Computed values

We ran GGA-PBEsol on rhombohedral InGaO3 (R32, No. 155) (biaxially strained by +1% in the (0001) plane) and found that its energy difference ΔE with respect to the unstrained lattice is 2.402 meV/atom and its mean in-plane stress σ_∥ (positive = tensile) is 3.659 GPa.
When monoclinic Cs6ZnSnS6 (Cm, No. 8) is calculated with PET-OMat-S+D3(BJ) (machine-learned potential), the atomic volume is 36.1 Å³/atom.
We ran GGA-PBEsol on rhombohedral In2GaAlO6 (R3, No. 146) (-1.5% strain applied along the [11-20] axis) and found that its energy difference ΔE with respect to the unstrained lattice is 2.006 meV/atom and its uniaxial stress (+ tensile, − compressive) is -3.826 GPa.
We ran PET-OMat-S (machine-learned potential) on cubic Mg2Re2O7 (Fd-3m, No. 227) and found that its aggregate compressional wave velocity V_P is 5.988 km/s, its speed of sound (shear waves, polycrystal) is 3.204 km/s and its Debye temperature derived from elastic moduli is 468.0 K.
When CaSrTi2O6 (Amm2) (-1% biaxial strain in the (001) plane) is calculated with r²SCAN, the electron effective mass is 0.67 m_0.
We ran r²SCAN+D3(BJ) on rhombohedral Ga5AlN6 (R3, No. 146) (+1% strain applied along the [0001] axis) and found that its calculated electronic band gap is 2.78 eV.
We ran GGA-PBE on Lu4RuCo6Ge6 (Im-3m) and found that its net magnetization is 0.00 μ_B/atom.
When orthorhombic ordered Cd0.8Hg0.2Te (Imm2, No. 44) is calculated with PBE0@PBE, the calculated electronic band gap is 1.50 eV. In the lab, Cd0.8Hg0.2Te (alloy, F-43m) shows a band gap of 1.05 eV (300 K, optical transmission).
We ran GGA-PBEsol on fluorite-type LaH2 (Fm-3m, No. 225) and found that its elastic stiffness c44 is 47.84 GPa, its Poisson's ratio from the Hill-averaged bulk and shear moduli is 0.287, its aggregate compressional wave velocity V_P is 4.562 km/s, its speed of sound (shear waves, polycrystal) is 2.494 km/s and its Debye temperature derived from elastic moduli is 339.0 K. In the lab, it shows a Debye temperature of 243 K.
We ran r²SCAN on hcp Co (P63/mmc) (-1.5% biaxial strain in the (0001) plane) and found that its DOS within ~0.2 eV of E_F is 0.776 states/eV per atom, its mean Fermi speed is 3.668 10⁵ m/s, its spin polarization around the Fermi energy is -70.54 % and its maximum atom-resolved spin moment is 1.930 μB. Measurements on unstrained Co (P63/mmc) find an ordered moment of 1.71 μB (powder, for Co).
When Sr2HfRuO6 (P4/mbm) (-1% biaxial strain in the (001) plane) is calculated with PET-MAD-S 1.6 (machine-learned potential), the atomic volume is 12.6 Å³/atom.
When Fe2Mn3V4O18 (P-1) is calculated with PBE+U, the atomic volume is 11.4 Å³/atom.
We ran GGA-PBEsol on SC16 GaAs (Pa-3, No. 205) and found that its atomic volume is 20.8 Å³/atom. Experimentally, GaAs (F-43m) has a volume of 22.59 Å³/atom (diffraction).
We ran GGA-PBEsol on cubic In6AsPO8 (P23, No. 195) and found that its calculated density is 5.457 g/cm³, its ⟨d_NN⟩ is 1.998 Å, its unit-cell parameter a is 6.548 Å and its ⟨d⟩ from the In site to its 4 NNs is 2.604 Å.
When P-AuBr (biaxially strained by +1.2% in the (001) plane) is calculated with PBE+D3(BJ), the minimum optical phonon frequency ω_min at the Γ point (imaginary modes negative) is 22.07 1/cm, the mean electronic dielectric constant ε_∞ is 6.133 and the long-wavelength index of refraction (isotropic average) is 2.477.
When monoclinic HfZrSe2Te2 (Pm, No. 6) (-0.8% strain applied along the [001] axis) is calculated with DFT-LDA, the atomic volume is 25.7 Å³/atom.
When tetragonal SrCaVO4 (I4mm, No. 107) ([001]–[110] shear strain: +6.75%) is calculated with GGA-PBE, the ⟨d_NN⟩ is 2.063 Å, the minimum first-shell coordination distance d_min of O is 1.886 Å and the d_max from O to its first coordination shell is 2.071 Å.
When cubic Sr2InVO6 (Fm-3m, No. 225) ([110]–[001] shear strain: +2.25%) is calculated with r²SCAN, the calculated smallest direct gap is 2.046 eV.
When trigonal VMoN2 (P3m1, No. 156) is calculated with SevenNet-l3i5 (machine-learned potential), the shear modulus (VRH average) is 124.5 GPa, the Young's modulus E in the Hill approximation is 328.6 GPa, the elastic stiffness c11 is 440.3 GPa, the elastic stiffness c12 is 205.9 GPa, the elastic stiffness c13 is 202.1 GPa and the elastic stiffness c33 is 691.0 GPa.
We ran PET-OMat-S (machine-learned potential) on rhombohedral FeCo6 (R-3m, No. 166) (biaxially strained by +1.5% in the (0001) plane) and found that its energy difference ΔE with respect to the unstrained lattice is 5.776 meV/atom and its mean in-plane stress σ_∥ (positive = tensile) is 5.422 GPa.
We ran GGA-PBEsol on a sheet of InSe (+3% biaxial strain in its plane) and found that its minimum optical phonon frequency ω_min at the Γ point (imaginary modes negative) is 65.60 1/cm.
We ran GLLB-SC on tetragonal SrTiO3 (P4mm, No. 99) and found that its calculated electronic band gap is 3.98 eV. Experiment gives SrTiO3 (cubic perovskite) a band gap of 3.3 eV (stated as direct at zone centre).
When orthorhombic MgAgP (Pnma, No. 62) is calculated with revPBE+D3 (remark: without LO-TO splitting), the highest optical phonon frequency at Γ is 329 1/cm.
We ran GGA-PBE on hexagonal HfNbN2 (P-6m2, No. 187) and found that its atomic volume is 11.2 Å³/atom.
We ran GGA-PBE on trigonal In2GaAl3P6 (P3m1, No. 156) (using the In2GaAl3As6 cell parameters) and found that its shear modulus (VRH average) is 36.60 GPa, its Young's modulus E in the Hill approximation is 84.56 GPa, its elastic stiffness c11 is 92.85 GPa, its elastic stiffness c12 is 18.94 GPa and its elastic stiffness c13 is 9.67 GPa.
We ran r²SCAN on orthorhombic HfZrNb2Si8 (Imm2, No. 44) and found that its DOS within ~0.4 eV of E_F is 0.376 states/eV per atom.
When trigonal Ba2ZrTiS6 (P-3m1, No. 164) is calculated with PET-OMat-S (machine-learned potential), the enthalpy of formation is -1.71 eV atom⁻¹.
We ran GGA-PBE on orthorhombic Mo3Ga (Cmmm, No. 65) and found that its calculated electronic band gap is 0.00 eV. Experimentally, Mo3Ga (Pm-3n) has a band gap of 0 eV (a metal, no gap).
When hexagonal CsInCl3 (P6_3/mmc, No. 194) is calculated with DFT-LDA, the DOS within ~0.2 eV of E_F is 0.782 states/eV per atom.
We ran GGA-PBEsol on monoclinic Si2CGe (Pm, No. 6) and found that its unit-cell parameter a is 6.213 Å, its length of lattice vector b is 3.403 Å, its c is 8.438 Å, its calculated density is 3.931 g/cm³, its ⟨d_NN⟩ is 2.027 Å and its conventional unit cell angle β is 90.11 °.
We ran PET-OMAD-S (machine-learned potential) on berthierite (FeSb2S4) (+2.4% (001) biaxial strain, out-of-plane dimension fixed) and found that its energy difference ΔE with respect to the unstrained lattice is 9.665 meV/atom and its mean in-plane stress σ_∥ (positive = tensile) is 3.130 GPa.
We ran optB88-vdW on hexagonal SnReSe4 (P-6m2, No. 187) ([11-20]–[1-100] shear strain: +2.4%) and found that its DOS within ~0.2 eV of E_F is 0.561 states/eV per atom, its energy difference ΔE with respect to the unstrained lattice is 1.024 meV/atom and its shear stress component is 0.573 GPa.